We ran LDA on CdMnPI [Cm] (-1% biaxial strain in the (001) plane) and found that its V/N is 23.2 A^3/atom. When the barium titanium tin oxide Ba$_2$TiSnO$_6$ [Pmm2, No. 25] is calculated with r2SCAN, the m$_e$* is 0.39 m_0. We ran LDA on HfNb$_2$CN$_2$ [P3m1, No. 156] ((0001) plane strained biaxially by +3%) and found that its V/N is 11.2 A^3/atom. When Mo$_2$SSe$_3$ [P$\bar{3}$m1, No. 164] ((0001) plane strained biaxially by +1.5%) is calculated with PBE+D3(BJ), the harmonic mean of the directional hole effective masses is 0.807 m_0, the E$_{strained}$ − E$_{unstrained}$ is 5.796 meV/atom and the average in-plane stress (tensile positive) is 3.327 GPa. When intermetallic MoCoCu$_2$ [Amm2, No. 38] (+3% [100] uniaxial strain, lateral dimensions fixed) is calculated with PBE, the mean distance to the closest neighbouring atom is 2.538 angstrom, the minimum first-shell distance around Co is 2.569 angstrom and the largest Co–ligand distance in the first coordination shell is 2.695 angstrom. We ran r2SCAN+SOC on an isolated sheet of gallium sulfide GaS (ε$_{biax}$ = +1.2% in plane) and found that its E$_{strained}$ − E$_{unstrained}$ is 2.817 meV/atom and its mean in-plane stress (σ$_{xx}$ + σ$_{yy}$)/2 (negative in compression) is 1.300 N/m. When MnZnOS [P3m1, No. 156] is calculated with PBE, the V/N is 16.8 A^3/atom. We ran PBEsol on GeSi2N4 [P21/m] (+1.6% uniaxial strain along [010]) and found that its uniaxial stress σ (positive in tension) is 6.879 GPa. We ran PET-OMat-S+D3(BJ) (machine-learned potential) on Zr$_2$N$_2$ClBr [Pmm2, No. 25] (lattice fixed to that of Ti$_2$N$_2$ClBr) and found that its lowest zone-centre optic mode frequency (negative when imaginary) is 47.28 cm⁻¹. We ran LDA on a sheet of Sn2SeTe and found that its EA is 3.98 eV. We ran PBEsol+U on an isolated sheet of manganese bromide MnBr$_2$ and found that its maximum local spin moment is 4.432 μ_B. When the niobium telluride Nb$_2$Te$_5$ [Cmmm, No. 65] is calculated with PBEsol, the V/N is 34.1 A^3/atom. We ran PBE+U on Ba₂ErNi₃O₈ [P4/mmm, no. 123] and found that its lattice parameter along the a axis is 3.921 angstrom and its c lattice constant is 11.55 angstrom. When the sodium lithium barium phosphide NaLiBa$_2$P$_2$ [P$\bar{6}$2m, No. 189] is calculated with PET-OMat-S (machine-learned potential), the formation energy from the elements is -0.82 eV per atom. When unstrained LaB6 (Pm-3m) is measured, the volume is 10.26 Å³/atom (diffraction). We ran PET-MAD-S 1.6 (machine-learned potential) on the lanthanum boride LaB$_6$ [Pm$\bar{3}$m, No. 221] ((111) plane strained biaxially by -3%) and found that its V/N is 10.0 A^3/atom. When Hf$_2$SSe$_3$ [P3m1, No. 156] is calculated with PBE+D3(BJ) (remark: doubtful), the V/N is 23.5 A^3/atom. When CuAu-ordered Ga2PAs [P-4m2] is calculated with PET-OMat-S (machine-learned potential) (remark: without LO-TO splitting), the highest optical phonon frequency at Γ is 332 cm⁻¹. We ran SevenNet-l3i5 (machine-learned potential) on Cu3Au-type Pt$_3$Sn and found that its Voigt–Reuss–Hill shear modulus is 42.47 GPa, its Hill-averaged Young's modulus is 118.8 GPa, its C$_{11}$ is 248.2 GPa, its C$_{12}$ is 168.4 GPa, its C$_{44}$ is 44.28 GPa and its Voigt-Reuss-Hill Poisson ratio ν$_{VRH}$ is 0.399. When Hf2PbC [P63/mmc] is calculated with r2SCAN, the V/N is 17.9 A^3/atom. We ran PBE+D3 on the lutetium fluoride LuF$_3$ [P$\bar{3}$m1, No. 164] (-3.6% [0001] uniaxial strain, lateral dimensions fixed) (remark: doubtful) and found that its lowest zone-centre optic mode frequency (negative when imaginary) is 52.82 cm⁻¹. When the bismuth vanadium oxide BiVO$_4$ [P$\bar{4}$m2, No. 115] is calculated with r2SCAN (remark: doubtful: it includes the strain energy of another functional's geometry), the formation energy from the elements is -1.58 eV per atom. We ran PBEsol on the cadmium mercury telluride CdHgTe$_2$ [P3m1, No. 156] and found that its K$_0$ is 41 GPa. When Pb2HfTiO6 [P4/mmm] (at 3 GPa) is calculated with r2SCAN, the relative volume change is -1.574 %. When InGa3N4 (alloy, P63mc) is measured, the band gap is 2.55 eV (film, 105 nm, 295 K, optical transmission). We ran GW (G0W0@PBE) on InGa3N4 [P3m1] (+1% biaxial strain in the (0001) plane, other dimensions held) and found that its computed band gap is 1.16 eV.